Simulation summary

r2SCAN meta-GGA gives La2AgS4 [P21/c] a rate of change of the band gap with pressure of -35.7 meV/GPa, a theoretical dE_g/d ln V of 2.38 eV, a theoretical derivative of the smallest direct gap with respect to ln V of 1.77 eV and a modulus of hydrostatic compression of 66.5 GPa.

r²SCAN+rVV10 predicts that Ca2GaSbSe5 [Cmc21] has a rate of change of the band gap with pressure of -20.4 meV/GPa, a theoretical dE_g/d ln V of 1.00 eV, a theoretical derivative of the smallest direct gap with respect to ln V of 0.25 eV and a modulus of hydrostatic compression of 48.8 GPa.

r²SCAN+U predicts that CdMoO2(PO4) [P21/c] has a rate of change of the band gap with pressure of 6.3 meV/GPa, a theoretical dE_g/d ln V of -0.72 eV, a theoretical derivative of the smallest direct gap with respect to ln V of -0.99 eV, a logarithmic volume derivative of the magnetic moment of 0.29 and a modulus of hydrostatic compression of 114 GPa.

r2SCAN meta-GGA gives Sr2SeF2 [I4/mmm] a rate of change of the band gap with pressure of 38.1 meV/GPa, a theoretical dE_g/d ln V of -2.10 eV, a theoretical derivative of the smallest direct gap with respect to ln V of -1.70 eV and a modulus of hydrostatic compression of 55.2 GPa.

r²SCAN+U predicts that NaVO(PO4) [Pnma] has a rate of change of the band gap with pressure of -34.3 meV/GPa, a theoretical dE_g/d ln V of 3.17 eV, a theoretical derivative of the smallest direct gap with respect to ln V of 3.01 eV, a logarithmic volume derivative of the magnetic moment of 0.23 and a modulus of hydrostatic compression of 92.4 GPa.

r²SCAN+rVV10 gives ZrS2 (zirconium disulfide) [R-3m] a rate of change of the band gap with pressure of -159 meV/GPa, a theoretical dE_g/d ln V of 4.49 eV, a theoretical derivative of the smallest direct gap with respect to ln V of 3.76 eV and a modulus of hydrostatic compression of 28.3 GPa. In experiments on ZrS2 (P-3m1), the bulk modulus is 32.7 GPa (powder, synchrotron XRD without pressure medium).

r2SCAN meta-GGA gives Ba2ScAsO6 [Fm-3m] a rate of change of the band gap with pressure of 51.0 meV/GPa, a theoretical dE_g/d ln V of -8.27 eV, a theoretical derivative of the smallest direct gap with respect to ln V of -8.31 eV and a modulus of hydrostatic compression of 162 GPa.

r2SCAN meta-GGA predicts that YScCF2 [P3m1] has a rate of change of the band gap with pressure of 3.0 meV/GPa, a theoretical dE_g/d ln V of -0.37 eV, a theoretical derivative of the smallest direct gap with respect to ln V of -0.21 eV and a modulus of hydrostatic compression of 122 GPa.

r2SCAN meta-GGA gives Na5AuO2Se [P4/mmm] a rate of change of the band gap with pressure of -29.3 meV/GPa, a theoretical dE_g/d ln V of 1.12 eV, a theoretical derivative of the smallest direct gap with respect to ln V of 0.63 eV and a modulus of hydrostatic compression of 38.2 GPa.

r2SCAN meta-GGA predicts that SrRhF6 [R-3] has a rate of change of the band gap with pressure of -9.1 meV/GPa, a theoretical dE_g/d ln V of 0.47 eV, a theoretical derivative of the smallest direct gap with respect to ln V of -0.44 eV, a logarithmic volume derivative of the magnetic moment of 0.04 and a modulus of hydrostatic compression of 51.3 GPa.

r2SCAN meta-GGA gives alpha-quartz beryllium fluoride [P3121] a rate of change of the band gap with pressure of 165 meV/GPa, a theoretical dE_g/d ln V of -4.00 eV, a theoretical derivative of the smallest direct gap with respect to ln V of -3.45 eV and a modulus of hydrostatic compression of 24.3 GPa. Experimentally, BeF2 (amorphous) has a bulk modulus of 19 GPa (adiabatic).

r2SCAN meta-GGA predicts that PtScF6 [P-1] has a rate of change of the band gap with pressure of -10.9 meV/GPa, a theoretical dE_g/d ln V of 0.22 eV, a theoretical derivative of the smallest direct gap with respect to ln V of 0.22 eV, a logarithmic volume derivative of the magnetic moment of -0.02 and a modulus of hydrostatic compression of 20.5 GPa.

r²SCAN+U predicts that K2Mn(CO3)2 [R-3m] has a rate of change of the band gap with pressure of -60.8 meV/GPa, a theoretical dE_g/d ln V of 3.24 eV, a theoretical derivative of the smallest direct gap with respect to ln V of 3.25 eV, a logarithmic volume derivative of the magnetic moment of 0.03 and a modulus of hydrostatic compression of 53.3 GPa.

r²SCAN+rVV10 predicts that C17H16OS [P-1] has a rate of change of the band gap with pressure of -58.5 meV/GPa, a theoretical dE_g/d ln V of 0.68 eV, a theoretical derivative of the smallest direct gap with respect to ln V of 0.78 eV and a modulus of hydrostatic compression of 11.6 GPa.

r2SCAN meta-GGA predicts that quartz-type BAsO4 [P3121] has a rate of change of the band gap with pressure of 43.0 meV/GPa, a theoretical dE_g/d ln V of -3.68 eV, a theoretical derivative of the smallest direct gap with respect to ln V of -4.23 eV and a modulus of hydrostatic compression of 85.5 GPa. In experiments on BAsO4 (I-4), the bulk modulus is 49 GPa (powder, high-pressure X-ray diffraction).

r2SCAN meta-GGA gives Mg4CdS5 [I-4m2] a rate of change of the band gap with pressure of 66.1 meV/GPa, a theoretical dE_g/d ln V of -3.96 eV, a theoretical derivative of the smallest direct gap with respect to ln V of -3.96 eV and a modulus of hydrostatic compression of 59.9 GPa.

r2SCAN meta-GGA gives Lu4Zr3O12 [P-1] a rate of change of the band gap with pressure of 0.7 meV/GPa, a theoretical dE_g/d ln V of -0.12 eV, a theoretical derivative of the smallest direct gap with respect to ln V of -0.15 eV and a modulus of hydrostatic compression of 174 GPa.

r2SCAN meta-GGA predicts that KAl9O14 [P21/c] has a rate of change of the band gap with pressure of 35.8 meV/GPa, a theoretical dE_g/d ln V of -5.82 eV, a theoretical derivative of the smallest direct gap with respect to ln V of -5.75 eV and a modulus of hydrostatic compression of 162 GPa.

r2SCAN meta-GGA gives K3Ti(O2)2F3 [Cmcm] a rate of change of the band gap with pressure of 26.5 meV/GPa, a theoretical dE_g/d ln V of -1.04 eV, a theoretical derivative of the smallest direct gap with respect to ln V of -1.04 eV and a modulus of hydrostatic compression of 39.3 GPa.

r²SCAN+U predicts that Li4MnTiO6 [C2] has a rate of change of the band gap with pressure of 16.2 meV/GPa, a theoretical dE_g/d ln V of -1.91 eV, a theoretical derivative of the smallest direct gap with respect to ln V of -2.14 eV, a logarithmic volume derivative of the magnetic moment of 0.24 and a modulus of hydrostatic compression of 118 GPa.

r2SCAN meta-GGA gives BaI2·2H2O [C2/c] a rate of change of the band gap with pressure of 169 meV/GPa, a theoretical dE_g/d ln V of -4.01 eV, a theoretical derivative of the smallest direct gap with respect to ln V of -3.84 eV and a modulus of hydrostatic compression of 23.7 GPa.

r2SCAN meta-GGA gives Ag2SeO3 (silver selenite) [P21/c] a rate of change of the band gap with pressure of 1.8 meV/GPa, a theoretical dE_g/d ln V of -0.08 eV, a theoretical derivative of the smallest direct gap with respect to ln V of -0.44 eV and a modulus of hydrostatic compression of 44.6 GPa.

r2SCAN meta-GGA predicts that Rb2PbO3 [Cmc21] has a rate of change of the band gap with pressure of 53.3 meV/GPa, a theoretical dE_g/d ln V of -2.29 eV, a theoretical derivative of the smallest direct gap with respect to ln V of -2.29 eV and a modulus of hydrostatic compression of 43.1 GPa.

r2SCAN meta-GGA gives Ca2SiO4 (dicalcium silicate) [P21/m] a rate of change of the band gap with pressure of 76.6 meV/GPa, a theoretical dE_g/d ln V of -5.72 eV, a theoretical derivative of the smallest direct gap with respect to ln V of -5.69 eV and a modulus of hydrostatic compression of 74.6 GPa. Measurements on Ca2SiO4 (P21/c) find a bulk modulus of 103 GPa (powder).